DFT-r2SCAN run on hexagonal LiBH4 (P6_3) finished: volume = 8.2 Å³ per atom
r²SCAN+D3 run on YSF (P63/mmc) finished: theoretical least direct gap = 3.69 eV
rev-vdW-DF2 run on TlAs4O6F (P1) finished: magnetic moment = 0.00 μB per atom
DFT-PBE run on triclinic NaAgZr2F11 (P-1) finished: largest atomic moment = 0.57 μB, magnetisation = 0.05 T, lead of parallel spins over the best other order = 0.0 meV per magnetic atom
DFT-r2SCAN run on RbBi3O4F2 (Amm2) finished: magnetic moment = 0.00 μB per atom
r²SCAN+U run on orthorhombic perovskite LaMnO3 finished: volume = 12.2 Å³ per atom; vs experiment: volume 12.24 Å³/atom (298 K, diffraction)
DFT-r2SCAN run on rhombohedral Pd2Sn3Sb (R3m) finished: density = 8.30 g/cm³, energy above competing phases = 43 meV/atom, cohesive energy = 3.72 eV/atom, states at Fermi level = 0.42 per eV per atom
r²SCAN+U run on orthorhombic MnFeCr2O8 (Pmma) finished: formation energy = -1.78 eV per atom
DFT-r2SCAN run on cubic double perovskite Sr2NiIrO6 finished: formation energy = -1.93 eV per atom
r²SCAN+U run on DyVO3 (Pnma) finished: volume = 11.2 Å³ per atom
DFT-PBE run on orthorhombic K2SnP2 (Ibam) finished: volume = 32.3 Å³ per atom
DFT-HSE06 run on Pb5S2I6 (C2/m) finished: theoretical band gap = 2.45 eV; vs experiment: band gap 1.73 eV (diffuse reflectance)